{"compound": "Ba2 H6 Os1", "space_group": "Fm3̄m, No. 225", "method": "DFT (PBE)", "magnetic moment [μ_B/atom]": 0.00}
{"compound": "Nb3Cu2As4", "space_group": "R3m", "method": "DFT (r2SCAN)", "volume [Å³/atom]": 16.8}
{"compound": "Ag1 P2 Se6 V1", "space_group": "C2, No. 5", "method": "DFT (PBE)", "highest magnetic moment on any atom [Bohr magnetons]": 1.76, "magnetisation μ0M [T]": 0.09, "energy of the lowest non-ferromagnetic order relative to the ferromagnetic state [meV per magnetic atom]": 0.0, "experimental value": "saturation moment per atom = 0.15 μB (isothermal magnetization)"}
{"compound": "TiF4", "space_group": "I4/mmm", "method": "r2SCAN+rVV10", "magnetic moment [μ_B/atom]": 0.00}
{"compound": "double perovskite Ba₂EuNbO₆", "space_group": "Fm3̄m, No. 225", "method": "DFT (PBE)", "magnetic moment [μ_B/atom]": 0.60}
{"compound": "Ba3 Cu1 K1 O4", "space_group": "I4mm, No. 107", "method": "DFT (PBE)", "theoretical band gap [eV]": 2.21}
{"compound": "double perovskite Cs₂CuInBr₆", "method": "hybrid DFT (HSE06)", "theoretical smallest direct band-gap energy Eg,dir [eV]": 0.48}
{"compound": "Pd5Au2Tl", "space_group": "P4/mmm", "method": "DFT (PBE)", "mass density [g/cm³]": 13.96, "signed distance to the hull of all other phases (positive above) [meV per atom]": 0, "E_coh per atom [eV per atom]": 3.47, "total density of states (TDOS) at EF [per eV per atom]": 0.62}
{"compound": "Ag1 Hg1 Rb1 Te2", "space_group": "I4̄m2, No. 119", "method": "HSEsol", "magnetic moment [μ_B/atom]": 0.00}
{"compound": "Ni2MnO4", "space_group": "C2/c", "method": "r2SCAN+U", "ΔHf [eV per atom]": -1.35}
{"compound": "Mn3 Pt2 Sn2", "space_group": "I4̄2d, No. 122", "method": "DFT (r2SCAN)", "highest magnetic moment on any atom [Bohr magnetons]": 4.15, "magnetisation μ0M [T]": 1.21, "magnitude of the spin polarization at the Fermi level [%]": 90, "energy of the lowest non-ferromagnetic order relative to the ferromagnetic state [meV per magnetic atom]": 31}
{"compound": "H4 I1 N1 O3", "space_group": "R3m, No. 160", "method": "hybrid DFT (HSE06)", "theoretical band gap [eV]": 4.31}